Calculations on In₃Ga₂AlAs₆ (space group Cm) (in the In₃Ga₂AlSb₆ lattice) with DFT (LDA) yield a theoretical bandgap of 0.00 eV.

Experiment gives unstrained BN (phase not stated) a band gap of 5.9 eV (298 K). Calculations on wurtzite BN (+2% [1-100] uniaxial strain) with HSE06@PBE yield a theoretical bandgap of 6.54 eV.

With HSEsol, we obtain for Ge8S3Se5 (space group P2/m) (remark: doubtful: the step to a band edge, which was taken from another method's bands, may not hold here) a theoretical bandgap of 0.00 eV.

Calculations on ordered Cd₀.₆Zn₀.₄S₀.₆Se₀.₄ (space group R3m) (-3% [1-100] uniaxial strain) with DFT (LDA) yield a theoretical bandgap of 1.02 eV.

With hybrid DFT (HSE06), we obtain for HgZnS2 (space group P3m1) (at 8 GPa) a theoretical bandgap of 0.80 eV.

Calculations on ordered CuIn₀.₅Al₀.₅O₂ (space group P-3m1) with revPBE yield a theoretical bandgap of 0.56 eV.

Calculations on ordered In₀.₂₅Al₀.₇₅P₀.₅As₀.₅ (space group Pmm2) (at 1.5 GPa) with HSE06@PBE yield a theoretical bandgap of 1.76 eV.

Experimentally, HfO2 (P21/c) has a band gap of 5.9 eV. With MS2, we obtain for anatase HfO₂ (space group I4₁/amd) a theoretical bandgap of 4.65 eV.

Calculations on ScIn2GaN4 (space group P3m1) (at 2.5 GPa) with GW (G₀W₀@PBE) yield a theoretical bandgap of 1.46 eV.

Calculations on ordered K₀.₅Li₀.₅TaO₃ (space group R3) (under biaxial strain of +0.75% in the (0001) plane) with hybrid DFT (HSE06) yield a theoretical bandgap of 4.22 eV.

Calculations on Pd₃Nb₂Se₈ (space group Pbam) (under biaxial strain of -2% in the (001) plane) with HSE06@PBE yield a theoretical bandgap of 0.91 eV.

Calculations on hexagonal Li3P (space group P63/mmc) (+1% biaxial strain in the (11-20) plane) with hybrid DFT (HSE06) yield a theoretical bandgap of 1.37 eV.

With GW (G₀W₀@PBE), we obtain for Na3BrI2 (space group P-3m1) a theoretical bandgap of 5.31 eV.

When unstrained Ga2PAs (alloy, F-43m) is measured, the band gap is 2.0 eV (300 K). Calculations on CuAu-ordered Ga2PAs (space group P-4m2) (-0.5% biaxial strain in the (001) plane) with HSE06@PBE yield a theoretical bandgap of 1.62 eV.

Calculations on ReCu (space group P4/mmm) (in the TaCu lattice) with revPBE yield a theoretical bandgap of 0.00 eV.

Calculations on OsSe₂ (space group Pnnm) with DFT (PBE) yield a theoretical bandgap of 0.38 eV.

With DFT (PBEsol), we obtain for ZrNb₂N₃ (space group P-3m1) (in the TaNb₂N₃ lattice) a theoretical bandgap of 0.00 eV.

With HSE06@PBE, we obtain for ordered Ga₀.₅Al₀.₅As₀.₅Sb₀.₅ (space group R3m) (under biaxial strain of -2% in the (0001) plane) (remark: doubtful: the step to a band edge, which was taken from another method's bands, may not hold here) a theoretical bandgap of 0.84 eV.

Calculations on a sheet of In₆Se₅S with MS2 yield a theoretical bandgap of 1.89 eV.

Calculations on Bi3V3N8 (space group Pm) with DFT (PBEsol) yield a theoretical bandgap of 0.70 eV.

Calculations on Al2PAs (space group R-3m) (+1% biaxial strain in the (0001) plane) with DFT (r2SCAN) yield a theoretical bandgap of 0.00 eV.

With HSE06@PBE, we obtain for ordered W₀.₅Mo₀.₅SeTe (space group P-6m2) (under biaxial strain of +1% in the (0001) plane, other dimensions fixed) (remark: doubtful: the step to a band edge, which was taken from another method's bands, may not hold here) a theoretical bandgap of 1.16 eV.

In experiments on Al0.5In0.5N (alloy, wurtzite, P63mc), the optical gap is 2.56 eV (film, sputtered on sapphire, degenerate n-type 10^20-10^21 cm-3, Burstein-Moss shifted). Calculations on AlInN2 (space group Pmma) with DFT (LDA) yield a theoretical bandgap of 0.65 eV.

In experiments on CaTiO3 (perovskite), the band gap is 3.5 eV (approximate value). Calculations on CaTiO3 (space group P4mm) with r2SCAN+rVV10+SOC yield a theoretical bandgap of 2.57 eV.

With HSE06@PBE, we obtain for β-LiAlH₄ (+2% [001] uniaxial strain) a theoretical bandgap of 4.88 eV.

Measurements on unstrained Zr0.5Ti0.5O2 (alloy, Pbcn) find a band gap of 3.65 eV (diffuse reflectance at room temperature). With HSE03, we obtain for ordered Zr₀.₅Ti₀.₅O₂ (space group Cmmm) (under biaxial strain of +1% in the (001) plane) a theoretical bandgap of 3.31 eV.

Calculations on LaScAl₂O₆ (space group R32) with hybrid DFT (HSE06) yield a theoretical bandgap of 5.55 eV.

Calculations on HfC (space group P6₃mc) with PBE0@PBE yield a theoretical bandgap of 2.15 eV.

Calculations on Ge₅Si (space group P3m1) with GW (G₀W₀@PBEsol) yield a theoretical bandgap of 0.67 eV.

With DFT (r2SCAN), we obtain for ordered Zr₀.₅Hf₀.₅O₂ (space group P-4m2) (in the ZrTiO₄ lattice) a theoretical bandgap of 4.95 eV.

Calculations on Ba₂S₃ (space group I4₁md) (+4.5% [001] uniaxial strain) with DFT (PBEsol) yield a theoretical bandgap of 1.53 eV.

Calculations on Ga₂ZrWO₈ (space group Amm2) with DFT (PBE) yield a theoretical bandgap of 3.25 eV.